wurtzite InAs, [0001] axis strained uniaxially by +1.6% by DFT (PBEsol) -> volume 28.4 Å³ per atom [lab value: unstrained InAs (F-43m): volume 27.79 Å³/atom (diffraction)]
Al4NAs3 (Amm2), +2% biaxial strain in the (010) plane by r2SCAN meta-GGA -> volume 19.7 Å³ per atom
Tl3VSe3S (R3m) by vdW-DF2 -> volume 33.0 Å³ per atom
BiLiOSe (P4/nmm), -1.5% equibiaxial strain in (001) by r2SCAN meta-GGA -> volume 17.5 Å³ per atom
LaZnPO (R-3m), -4.5% uniaxial strain along [11-20] by HSE06 hybrid DFT -> volume 18.1 Å³ per atom
Cd4S3Te (P3m1) by PET-OMAD-S (machine-learned potential) -> volume 26.9 Å³ per atom
SnGe4 (R3m), +1.6% uniaxial strain along [0001] by DFT (PBEsol) -> volume 25.4 Å³ per atom
cesium lithium sulfide CsLiS (R-3m) by DFT (PBEsol) -> volume 30.2 Å³ per atom
intermetallic Ti4PtZn (Cmmm) by DFT (PBEsol) -> volume 15.6 Å³ per atom
intermetallic Hf2Mn3Ir (R-3m), -3% equibiaxial strain in (11-20) by SevenNet-0 (machine-learned potential) (remark: not the ground state; doubtful: it relaxed to a cell whose proportions differ from the given one's by over 8%) -> volume 14.4 Å³ per atom
MgSiO3 (R3c) by N12 -> volume 8.2 Å³ per atom [lab value: MgSiO3 (Pbca): volume 10.41 Å³/atom (diffraction)]
ScCo4Zn (F-43m), +1.5% uniaxial strain along [111] by r2SCAN+rVV10 -> volume 12.8 Å³ per atom
Ta2MoZn (P4/mmm) by r2SCAN+SOC -> volume 16.3 Å³ per atom
intermetallic ZrCuGa (F-43m) by r2SCAN meta-GGA -> volume 17.6 Å³ per atom
TiCdCu2S2Se2 (Fmm2) by r2SCAN meta-GGA -> volume 21.6 Å³ per atom
Ag2ZrCl6 (R-3), -2% biaxial strain in the (0001) plane by rVV10 -> volume 24.3 Å³ per atom
Al2Cu2S3Te (C2), +2.25% equibiaxial strain in (100) by DFT-LDA -> volume 19.9 Å³ per atom
Na2HgSiSe4 (I-42m) by r2SCAN meta-GGA -> volume 28.2 Å³ per atom
molybdenum vanadium carbide MoVC (Cmmm) by PET-MAD-S 1.6 (machine-learned potential) -> volume 11.9 Å³ per atom
palladium platinum germanide PdPt5Ge3 (Amm2) by HISS -> volume 15.1 Å³ per atom
intermetallic Zr3Ti2Cu (P4/mmm) by DFT (PBEsol) -> volume 18.6 Å³ per atom
zirconium tungsten nitride ZrWN (P31m) by MACE-MPA-0 (machine-learned potential) -> volume 14.1 Å³ per atom
ScRhGaAl4 (P4/mmm) by r2SCAN meta-GGA -> volume 16.8 Å³ per atom
Ca4Ta2O9 (P63/m) by SevenNet-l3i5 (machine-learned potential) -> volume 14.3 Å³ per atom
intermetallic TiTaCoAl5 (P4/mmm) by AM05 (remark: not the ground state) -> volume 15.1 Å³ per atom
intermetallic CdRuPdIn (F-43m) by PET-OMat-S (machine-learned potential) -> volume 17.2 Å³ per atom
intermetallic Ba4AuGa (P4/mmm) by HSE06 hybrid DFT -> volume 44.2 Å³ per atom
RbCsTeF6 (P3), -0.5% equibiaxial strain in (0001) by r2SCAN+SOC -> volume 18.7 Å³ per atom
Al2MgGeN4 (I-42m) by PET-OMAD-S (machine-learned potential) -> volume 11.1 Å³ per atom
Al2In3Sb3As2 (R3m), at 1.5 GPa by DFT (PBEsol) -> volume 28.9 Å³ per atom
niobium carbide Nb2C (P-3m1) by HSE06 hybrid DFT -> volume 13.9 Å³ per atom
gallium indium sulfide Ga3InS6 (R3) by DFT (PBEsol) -> volume 18.9 Å³ per atom